Calculated properties

crystal & space group & system & theory & remark & result & experiment \\
\hline
Ni$_5$GaSe$_2$ & I4/mmm & -3% biaxial strain parallel to (001), zero out-of-plane strain & LDA & - & density of states within about 0.2 eV of the Fermi energy 0.501 states/eV per atom & - \\
LaPd6Sb & P4/mmm & - & WC & - & density of states within about 0.2 eV of the Fermi energy 0.321 states/eV per atom & - \\
GeS & Amm2 & - & LDA & - & calculated E$_{gap}$ 0.00 eV & GeS (Pnma): band gap 1.8 eV (300 K) \\
HfGeO$_4$ & I4$_1$/a & +1.2% (110) biaxial strain & PBEsol & - & threshold energy for strong absorption (10 per micrometer) 4.577 eV; 589 nm reflectivity 14.70 %; refractive index at a wavelength of 589 nm 2.243; imaginary refractive index (589 nm) 0.000; refractive index at a wavelength of 193 nm 2.929; imaginary refractive index (193 nm) 0.865 & - \\
Zr$_4$GaB & P4/mcc & - & BLYP & doubtful: it includes the strain energy of another functional's geometry & E$_{form}$ -0.33 eV per atom & - \\
C15 UOs$_2$ & - & - & PBEsol+U & - & volume per atom 17.2 Å3/atom & volume 17.68 Å³/atom (diffraction) \\
ordered Sn$_{0.5}$Si$_{2.5}$N$_4$ & Pm & - & MGGAC & - & threshold energy for strong absorption (10 per micrometer) 5.374 eV; 589 nm reflectivity 11.23 %; refractive index at a wavelength of 589 nm 2.008; imaginary refractive index (589 nm) 0.000; refractive index at a wavelength of 193 nm 2.417; imaginary refractive index (193 nm) 0.308 & - \\
LuOH & R$\bar{3}$m & - & r²SCAN & - & softest optical mode frequency at q = 0 (negative if unstable) 91.06 cm⁻¹ & - \\
ordered SnTe$_{0.25}$S$_{1.75}$ & P3m1 & - & r²SCAN+rVV10 & doubtful: it includes the strain energy of another functional's geometry & E$_{form}$ -0.50 eV per atom & - \\
CdZn$_5$ & P$\bar{6}$2m & - & MS1 & - & density of states within about 0.2 eV of the Fermi energy 0.313 states/eV per atom & - \\
tetragonal YSi$_2$ & - & - & r²SCAN & - & lattice constant a 3.977 Å; unit cell dimension c 14.55 Å; density 4.186 g/cc; nearest-neighbor distance averaged over all atoms 2.582 Å; minimum distance from Y to any other atom 3.057 Å & a = 4.04, c = 13.42 Å (alpha-ThSi2 type), density 4.39 g/cm³ (tetragonal, theoretical density) \\
Li$_2$BaSiO$_4$ & I$\bar{4}$2m & +2% (100) biaxial strain & r²SCAN+rVV10 & - & volume per atom 12.5 Å3/atom & unstrained Li2BaSiO4 (P63cm): volume 12.55 Å³/atom (298 K, diffraction) \\
SrCaFeSnO6 & F-43m & - & BEEF-vdW & - & density of states within about 0.2 eV of the Fermi energy 0.192 states/eV per atom; spin polarization near the Fermi level 52.42 %; maximum local spin moment 3.255 Bohr magnetons & - \\
Sn$_4$Ta$_4$TeSe$_3$ & I4mm & - & LDA & - & calculated E$_{gap}$ 0.00 eV & - \\
PbCdSTe & R3m & P = 1 GPa & HSE06 & - & calculated E$_{gap}$ 0.62 eV & - \\
C$_{22}$H$_{12}$S$_4$ & P$\bar{1}$ & - & rVV10 & doubtful: the cell isn't fully relaxed & orientationally averaged effective hole mass (harmonic average) 3.883 m0; modulus of rigidity (Hill average) 5.18 GPa; Hill-averaged Young's modulus 14.05 GPa; Voigt-Reuss-Hill Poisson ratio ν$_{VRH}$ 0.356 & - \\
YVIr$_2$Sb$_2$ & Pmn2$_1$ & - & r²SCAN+rVV10 & - & calculated minimum direct energy gap 0.910 eV & - \\
Rb$_2$Na$_2$Pb$_4$SbAs$_3$ & Cm & - & HSE06 & - & calculated E$_{gap}$ 0.61 eV & - \\
OsCl$_2$F$_6$ & R$\bar{3}$ & - & r²SCAN & - & spin polarization near the Fermi level 99.93 %; maximum local spin moment 1.803 Bohr magnetons & - \\
ZrHf$_2$N & P4/nmm & - & HSE12s & - & softest optical mode frequency at q = 0 (negative if unstable) 69.42 cm⁻¹ & - \\
LiNi$_2$IO$_6$ & R3 & - & PET-OMat-S (machine-learned potential) & - & volume per atom 10.9 Å3/atom & - \\
ordered Ta$_{2.5}$Nb$_{2.5}$Mn & Pmm2 & Pmm2 atomic arrangement with 52% mixed pairs & MACE-MPA-0 (machine-learned potential) & - & E$_{form}$ -0.02 eV per atom & - \\
RbVP$_2$O$_8$ & C2/m & - & r²SCAN & - & volume per atom 14.4 Å3/atom & RbVP2O8 (P21/c): volume 14.31 Å³/atom (diffraction) \\
Ag$_7$Ni$_2$ & I4/mmm & - & r²SCAN & doubtful & density of states within about 0.2 eV of the Fermi energy 0.529 states/eV per atom & - \\